Crystal  Symmetry  Case  Theory  V/N [Å^3/atom]  measured
TaMo4C  I4/mmm, #139  -  r2SCAN meta-GGA  14.2  -
SrMgIn2O5  Pbam, #55  -  r2SCAN meta-GGA  13.0  -
TaMo2C2  C2/m, #12  nonmagnetic calculation  r2SCAN meta-GGA  12.0  -
VRh2Ir  Cmcm, #63  -  r2SCAN meta-GGA  13.5  -
SeO  Fmm2  -  r2SCAN+rVV10  15.9  -
VTe2  Pa-3, #205  -  r2SCAN+rVV10  25.8  VTe2 (C2/m): volume = 24.47 Å³/atom (diffraction)
RbLi3TiS4  P-43m, #215  -  HSEsol  25.8  -
half-Heusler HfIrBi  F-43m, #216  -  r2SCAN meta-GGA  22.0  -
Mn2InTiTe5  P21/m  -  r2SCAN+rVV10  26.7  -
YCoSi2  R-3m, #166  -  r2SCAN meta-GGA  16.1  -
Y3B2  Pmma  -  r2SCAN meta-GGA  20.9  -
Rb4Ag4BrF15  Cm  -  r2SCAN meta-GGA  19.0  -
Nb3Pd4C3  P4/nmm  -  r2SCAN meta-GGA  13.1  -
TiVB4  P6/mmm  -  r2SCAN meta-GGA  8.1  -
Ag3InGeO5  P-1, #2  -  r2SCAN meta-GGA  13.4  -
Cd2CoO4  Fddd, #70  -  HSE06 hybrid DFT  13.4  -
FePtCr2RhTe4  P3m1, #156  -  r2SCAN meta-GGA  24.6  -
Mg3MnScN4  C2/m  -  r2SCAN meta-GGA  11.7  -
Ba3Mo2As4  C2/m, #12  -  r2SCAN meta-GGA  30.2  -
BaS3  P4bm  -  HSEsol  24.1  BaS3 (P21212): volume = 24.16 Å³/atom (diffraction)
ScIn3O6  P-1, #2  -  r2SCAN meta-GGA  12.8  -
NaLaCr2O4  P4/mmm  -  r2SCAN+U  12.8  -
AlPO4  I-43m, #217  -  r2SCAN meta-GGA  20.9  AlPO4 (P3221): volume = 12.88 Å³/atom (298 K, diffraction)
NbCrP3  P21/m, #11  nonmagnetic calculation  r2SCAN+rVV10  14.4  -